Computed values

Ga5BN4As2 (P3m1) by PET-OMAD-S (machine-learned potential) -> volume 13.3 Å³/atom
ZrNbSi2 (Immm) by PET-OMat-S (machine-learned potential) (remark: without LO-TO splitting) -> highest zone-center phonon frequency 371 cm-1
RuSi2 (Fm-3m), cell parameters taken from CoSi2 by PET-MAD-S 1.6 (machine-learned potential) (remark: without LO-TO splitting) -> highest zone-center phonon frequency 402 cm-1
Pb6Hg2S3Se5 (Pm) by LDA -> calculated smallest direct gap 0.792 eV
Al5P2As2Sb (I-4m2) by GFN1-xTB (tight binding) -> volume 22.1 Å³/atom
HfSi2O6 (C222), -1.6% biaxial strain in the (100) plane by WC -> volume 16.7 Å³/atom
WPtGe (P-62m) by BLYP -> density of states within about 0.2 eV of the Fermi level 0.685 states/eV per atom
Ga3AlAs4 (Pmm2) by HSE06@PBE -> calculated band gap 1.57 eV; vs expt.: Ga0.75Al0.25As (alloy, F-43m): band gap = 1.81 eV (film, 300 K, direct, reflectivity)
Li4AgF5 (I4/mmm) by PBEsol (remark: without LO-TO splitting) -> highest zone-center phonon frequency 613 cm-1
BiGaO3 (R3c) by PBEsol -> density 9.004 g/cm³, mean distance to the nearest neighbour 2.014 Å, lattice constant a 5.525 Å, lattice constant c 13.68 Å, shortest distance from Bi to another atom 2.311 Å
GeTiO4 (Cmmm), cell parameters taken from GeSiO4 by PBEsol (remark: without LO-TO splitting) -> highest zone-center phonon frequency 988 cm-1
Bi2NiAlO6 (R3) by PET-OMat-S (machine-learned potential) -> bulk modulus 113 GPa
MnZn3 (P4/mmm), +1.6% biaxial strain in the (001) plane by PBEsol -> density of states within about 0.4 eV of the Fermi level 0.418 states/eV per atom, largest spin moment on one atom 3.115 μB; vs expt.: unstrained MnZn3 (α): ordered moment = 2.5 μB (for Mn, neutron diffraction)
MoVS4 (P-6m2) by TPSS -> net magnetic moment 0.14 μB/atom
Ca4Pd4NiAs5 (Cmcm) by PBE -> net magnetic moment 0.00 μB/atom
chalcopyrite AgInSe2 (I-42d) by PBE -> density 5.455 g/cm³, mean distance to the nearest neighbour 2.654 Å, lattice constant a 6.195 Å, lattice constant c 12.08 Å, mean distance from the In site to its 4 nearest neighbours 2.647 Å; vs expt.: density = 5.8 g/cm³ (chalcopyrite), a = 6.102, c = 11.69 Å (chalcopyrite, 298 K)
Ba2STe (R-3m), (0001) plane strained biaxially by +1.5%, remaining dimensions unchanged by HSE06@PBE -> calculated smallest direct gap 2.772 eV
rock-salt InSe (Fm-3m), at 1 GPa by PBE -> lattice constant a 5.881 Å, density 6.328 g/cm³, mean distance to the nearest neighbour 2.941 Å, mean distance from the Se site to its 6 nearest neighbours 2.941 Å; vs expt.: InSe (phase not stated) at ambient pressure: density = 5.55 g/cm³
Zn3In2S6 (P3m1) by rev-vdW-DF2 -> volume 21.7 Å³/atom; vs expt.: volume = 22.29 Å³/atom (diffraction)
RuIr (Cmmm) by revPBE -> density of states within about 0.2 eV of the Fermi level 1.478 states/eV per atom, mean Fermi velocity 4.818 10⁵ m/s, spin polarisation near the Fermi level -23.75 %, largest spin moment on one atom 0.663 μB
K4Cl3Br (Pmmm), (010) plane strained biaxially by +2.4%, remaining dimensions unchanged by LAK (remark: doubtful) -> hole mass (harmonic mean over directions) 1.087 m_e
LiInS2 (P3m1) by SCAN -> calculated band gap 1.09 eV; vs expt.: LiInS2 (Pna21): band gap = 3.6 eV
Ga3AlN3Sb (P3m1) by vdW-DF-C09 -> density of states within about 0.2 eV of the Fermi level 0.167 states/eV per atom
perovskite KMgF3 (Pm-3m) by PBEsol -> Poisson's ratio (Hill average) 0.236, longitudinal speed of sound in a polycrystal 6.498 km/s, transverse speed of sound in a polycrystal 3.821 km/s, elastic Debye temperature 539.5 K; vs expt.: Poisson's ratio = 0.234 (cubic perovskite, 298 K, Hill average of single-crystal elastic constants, ultrasonic pulse), longitudinal speed of sound = 6.62 km/s (perovskite structure, polycrystal), transverse speed of sound = 3.938 km/s (perovskite, single crystal, 298 K, Hill average of single-crystal constants, ultrasonic pulse), Debye temperature = 547 K (295 K, from elastic constants, from the room-temperature average sound velocity listed by Poirier)
MgCd3Zn4O8 (Pm), +0.75% uniaxial strain along [001] by B3LYP -> calculated band gap 2.19 eV
CdV2O6 (C2/m) by BLYP -> formation energy -2.33 eV/atom
Al6PAs2Sb3 (P3m1) by PBEsol -> elastic constant C13 34.03 GPa, elastic constant C33 125.0 GPa, elastic constant C44 29.10 GPa, Poisson's ratio (Hill average) 0.272, Vickers hardness (empirical estimate) 5.079 GPa, longitudinal speed of sound in a polycrystal 5.287 km/s
monoclinic WO3 (P21/c) by PBEsol -> formation energy -2.21 eV/atom; vs expt.: formation enthalpy = -201.45 kcal/mol, or -2.1839 eV/atom (298 K, yellow form)
SiO2 (C2) by PBE -> lowest optical phonon at the zone centre (negative if imaginary) 52.75 cm⁻¹, mean electronic relative permittivity 2.041, long-wavelength refractive index (mean over directions) 1.429; vs expt.: SiO2 (amorphous): electronic permittivity = 2.13; SiO2 (amorphous, silica glass): refractive index = 1.459 (fibre)
ZrAsF (P-6m2), at 2 GPa by r²SCAN+rVV10 -> calculated band gap 0.00 eV
Na2CdPbO4 (I-4m2), external pressure of 3 GPa by PBEsol -> bulk modulus 100 GPa
PbO (P4/nmm), on the lattice of SnO by PBE+D3(BJ) -> mean distance to the nearest neighbour 2.285 Å, mean distance from the Pb site to its 4 nearest neighbours 2.285 Å